Q: What does r²SCAN+rVV10 give for Ba2NbSi2 (Ibam)?
A: The bulk modulus K is 40 GPa.

Task: estimate the HSE result for ordered Hf0.25Ti0.75O2 (C222).
Answer: calculated minimum direct band gap 3.80 eV

Task: estimate the r²SCAN result for the (10-1) surface of CdAl12Sn5O24 (Pm) (remark: may be polar).
Answer: surface energy σ 1.1 J/m²

Q: What does an estimate of Ce³⁺'s light (PBEsol ΔSCF and a learned potential's force constants) give for LaAlBr6 (Pnna)?
A: The estimated Ce³⁺ Stokes shift is 0.19 eV and the estimated PL linewidth of each Ce(III) doublet component at T = 300 K is 169 meV.

Q: What does HSE give for Sr2Si3O8 (P2_1/c)?
A: The V/N is 14 A^3/atom.

In experiments on GeSe (Pnma), the smallest direct gap is 1.15 eV (single crystal, room-temperature absorption).
Q: What does HSE give for rhombohedral GeSe (R3m)?
A: The calculated minimum direct band gap is 0.69 eV.

Experiment gives TiAl3 (tI8, I4/mmm) a bulk modulus of 105.6 GPa (polycrystal, average of single-crystal constants).
Q: What does r²SCAN give for TiAl3 (I4/mmm)?
A: The bulk modulus K is 116 GPa.

Q: What does r²SCAN give for the (01-15) face of Y2RuIr3 (R-3m)?
A: The surface energy σ is 2.1 J/m².

Q: What does r²SCAN give for SrCa2SnTe4 (Pmm2)?
A: The ΔE_f is -1.5 eV/atom.

Task: estimate the r²SCAN result for Ti3TaNi12 (Im-3m).
Answer: transport spin polarisation P_t (negative for minority spin) 0.00 %, ω_p,min over all directions 3.00 eV, maximum directional plasma frequency ω_p,max 3.00 eV, ρλ product 15.9 10⁻¹⁶ Ω m², ρ_0λ along the optimal transport axis 15.9 10⁻¹⁶ Ω m² and resistivity × electron MFP, worst axis 15.9 10⁻¹⁶ Ω m²

Q: What does r²SCAN give for SrTiN2 (P4/nmm)?
A: The density is 4.68 g/cm^3, the energy above the convex hull of competing phases is -134 meV/atom and the cohesive energy is 5.62 eV/atom.

Q: What does r²SCAN give for the (321) surface of Zr4TiAgIn2 (I4/mcm)?
A: The electron work function is 4.0 eV.